First-principles data

Task: estimate the MACE-MPA-0 (machine-learned potential) result for SnHfGeSiO8 in P-1, triclinic.
Answer: incompressibility 211 GPa

Q: What does PET-OMat-S (machine-learned potential) give for a neutral B_i center in Ti2Ni in Fm-3m, cubic (24-atom cell, Ni-rich growth conditions)?
A: The E_f is -0.5 eV.

Q: What does r2SCAN+D3(BJ) give for a Sb_Te center (site 2 of 3) in Ga4Te3Se in P3m1, trigonal (1 of 12 replaced) (remark: doubtful)?
A: The ΔE_sub is 1.3 eV.

Task: estimate the PET-OMAD-S (machine-learned potential) result for S substituting for Te (3-fold site) in SnGe2SeTe2 in P3m1 (1 in 8).
Answer: ΔE_sub -0.2 eV

Q: What does PBE+rVV10L give for a Ta_Sc center in rock-salt ScN (1 of 16 replaced) (remark: doubtful: it includes the strain energy of another functional's geometry)?
A: The ΔE_sub is 0.5 eV.

Q: What does r²SCAN give for a neutral V_C center in Nb2C in P-3m1, trigonal (-1% biaxial strain in the (0001) plane, 27-atom supercell)?
A: The mean density of states in a window of roughly ±0.4 eV centred on E_F is 0.550 states/eV per atom.

Task: estimate the GGA-PBE result for a (100)-oriented Au3Na2 surface in Immm, orthorhombic (thickness t = 4.8 Å).
Answer: work function φ 4.5 eV

Q: What does GGA-PBEsol give for a Zn_Si center in A15 Cr3Si (dopant: Zn, 25%)?
A: The mean density of states in a window of roughly ±0.4 eV centred on E_F is 0.669 states/eV per atom.

Task: estimate the GGA-PBEsol result for a (10-10)-oriented Sn4Cu3Au surface in P-3m1, trigonal (thickness t = 7.2 Å).
Answer: calculated E_gap 0.0 eV

Q: What does GGA-PBE give for a nanosheet of Ga2NiS4?
A: The E_vac − E_VBM is 4.5 eV.

Task: estimate the GGA-PBEsol result for the (110) surface of CoNiSi2 in Pmc21 (8.2 Å film).
Answer: mean nearest-neighbor separation 2.225 Å, film thickness measured between the outermost atomic centers 6.765 Å and minimum distance between any two atoms 2.193 Å

Q: What does r²SCAN give for a (010)-oriented PdSe2 surface in Pa-3, cubic (thickness t = 6.3 Å) (remark: doubtful: the gap is so narrow that the bands may be crossed or inverted)?
A: The calculated direct gap E_g,dir is 0.626 eV.

Q: What does HSE give for M'-type TaYO4?
A: The calculated E_gap is 5.6 eV.
As measured, it has a band gap of 5.1 eV (powder, absorption edge and luminescence excitation).

Q: What does GGA-PBE give for an O_N center in Ca2NH in P-3m1, trigonal (1 of 9 replaced)?
A: The ΔE_sub is -3.2 eV.

Q: What does r²SCAN give for a neutral H_i center in ε-Ti2N in P4_2/mnm, tetragonal (supercell of 24 atoms)?
A: The mean density of states in a window of roughly ±0.4 eV centred on E_F is 0.443 states/eV per atom.

Task: estimate the optB88-vdW result for a Sn_Ge center (site 4 of 4) in GeSi2 in P1, triclinic (1 of 12 replaced).
Answer: calculated widest gap in the density of states around E_F 0.569 eV and calculated energy of the lowest unoccupied state relative to the highest occupied state 0.569 eV